First-principles data

Q: What does PBE0 give for cubic TiSrO3 (at a pressure of 4 GPa)?
A: The computed energy gap is 4.1 eV.
Measurements on TiSrO3 (Pm-3m) at ambient pressure find a band gap of 3.2 eV (298 K).

Task: estimate the PBEsol result for 39R-SiC in R3m, No. 160 (-1.5% equibiaxial strain in (11-20)).
Answer: computed energy gap 1.5 eV
Measurements on unstrained SiC (4H polytype, P63mc) find a band gap of 3.26 eV.

Q: What does PBE0@PBE give for SnZr2Hf2S10 in P-3m1, No. 164 (+1.5% equibiaxial strain in (0001))?
A: The computed energy gap is 2.5 eV.

Task: estimate the r²SCAN result for W2O3S3 in Cmmm, No. 65.
Answer: computed energy gap 0.0 eV

Q: What does PBEsol give for CaCu2SiTe4 in I-42m, No. 121?
A: The computed energy gap is 0.8 eV.

Q: What does HSE06@PBE give for antifluorite Na2Se (+1% equibiaxial strain in (110))?
A: The computed energy gap is 2.9 eV.

Task: estimate the HSE06@PBE result for LiSbTe2 in P-3m1, No. 164 (ε_[0001] = -2%, uniaxial).
Answer: computed energy gap 0.9 eV

Q: What does HSE06@PBE give for ordered BiSbSe1.5Te1.5 in Cm, No. 8?
A: The computed energy gap is 0.5 eV.

Q: What does HSE06 give for ordered In0.5Ga0.5P in Pmc2_1, No. 26 (Pm ordering, 67% unlike pairs)?
A: The computed energy gap is 1.7 eV.
When In0.5Ga0.5P (phase not stated) is measured, the band gap is 1.8 eV.

Task: estimate the PBEsol+D3(BJ) result for ordered Mg0.5Cd0.25Hg0.25Te in Cm, No. 8 (+0.75% equibiaxial strain in (001)).
Answer: computed energy gap 1.0 eV

Task: estimate the PBEsol result for Cu2FeMo in Pmmm, No. 47.
Answer: computed energy gap 0.0 eV

Q: What does HSE06 give for tetragonal YOCl in P4/nmm, No. 129?
A: The computed energy gap is 6.5 eV.

Q: What does HSE06 give for WZ GaAs?
A: The computed energy gap is 1.4 eV.
As measured, GaAs (F-43m) has a band gap of 1.42 eV (300 K, bulk).

Q: What does HSE06@PBE give for In3AlP4 in P-4m2?
A: The computed energy gap is 1.9 eV.
Experimentally, In3AlP4 (alloy, P63mc) has a band gap of 2.05 eV (nanostructure, 300 K, cathodoluminescence).

Q: What does HSE06@PBE give for ordered Ge0.5Si0.5AsCl in C2, No. 5 (+2.25% equibiaxial strain in (001))?
A: The computed energy gap is 1.5 eV.

Task: estimate the vdW-DF-cx result for CoNiSi4 in R-3m (+3% biaxial strain in the (0001) plane).
Answer: computed energy gap 0.0 eV